* HgNa$_2$GeO$_4$ (Pmm2), at 1.5 GPa: DFT (PBE) volume 12.3 Å³ per atom
* RuCu (R$\bar{3}$m): MACE-MPA-0 (machine-learned potential) shear modulus (Hill average) 78.20 GPa, Young's modulus (Hill average) 208.9 GPa, elastic constant C11 354.7 GPa, elastic constant C12 195.4 GPa, elastic constant C13 125.7 GPa, elastic constant C33 318.4 GPa
* PbAs2Se2Te2 (R-3m): r²SCAN+rVV10 shear modulus (Hill average) 23.90 GPa, Young's modulus (Hill average) 59.09 GPa, elastic constant C11 95.43 GPa, elastic constant C12 22.40 GPa, elastic constant C13 21.96 GPa
* anti-Ruddlesden–Popper Ba4As2O (I4/mmm): GLLB-SC hole mass (harmonic mean over directions) 0.422 m_e
* HfTe$_5$ (Cmcm): PBE+D3(BJ) formation energy -0.41 eV per atom
* MgCdCu$_2$O$_4$ (R3m): DFT (PBEsol) formation energy -1.10 eV per atom
* HfTi2NiSi4 (Pm): r2SCAN meta-GGA density of states at the Fermi level 0.528 states/eV per atom
* Nb4SSe7 (P3m1), -3% biaxial strain in the (0001) plane: GFN1-xTB (tight binding) volume 16.5 Å³ per atom
* zinc-blende AlP (F-43m): HSE06 hybrid DFT calculated band gap 2.29 eV; vs experiment: band gap = 2.42 eV (zincblende, 300 K, indirect)
* B2 RhAl (Pm$\bar{3}$m): DFT (PBEsol) formation energy -1.09 eV per atom; vs experiment: formation enthalpy = -212.7 kJ/mol (powder, direct synthesis calorimetry)
* alpha-quartz SiO$_2$, +2% [1$\bar{1}$00] uniaxial strain: DFT (PBE) (remark: without LO-TO splitting) highest zone-center phonon 1133 cm⁻¹; vs experiment: unstrained SiO2 (P3221): highest zone-centre phonon = 1157 cm⁻¹ (1.5 K, infrared reflectivity fit)
* InGaSbAs (P3m1): DFT (PBE) volume 29.8 Å³ per atom
* Sc$_3$FeC$_4$ (Immm): DFT (PBEsol) magnetic moment 0.06 μB per atom
* TiPSe$_3$ (R$\bar{3}$): r2SCAN meta-GGA density of states within about 0.2 eV of the Fermi level 0.305 states/eV per atom, spin polarisation near the Fermi level 11.86 %, largest spin moment on one atom 0.980 μB
* LiBr (P6$_3$/mmc), -1% isotropic strain within the (10$\bar{1}$0) plane: PBE0 calculated smallest direct gap 6.808 eV; vs experiment: unstrained LiBr (rock salt, Fm-3m): band gap = 7.6 eV (mostly low-temperature values)
* zinc-blende InN, -2.4% isotropic strain within the (001) plane: rSCAN (remark: without LO-TO splitting) highest zone-center phonon 488 cm⁻¹; vs experiment: InN (F-43m): highest zone-centre phonon = 457 cm⁻¹ (film, Raman scattering)